When fluorite CdF₂ [Fm3̄m] is calculated with r2SCAN meta-GGA, the elastic constant C44 is 24.2 GPa and the elastic constant C66 is 24.2 GPa. When it is measured, the C44 is 21.75 GPa.

We ran r2SCAN meta-GGA on face-centered cubic Pt and found that its elastic constant C44 is 54.5 GPa and its elastic constant C66 is 54.5 GPa. Experiment gives it a C44 of 77 GPa (extrapolated to 0 K).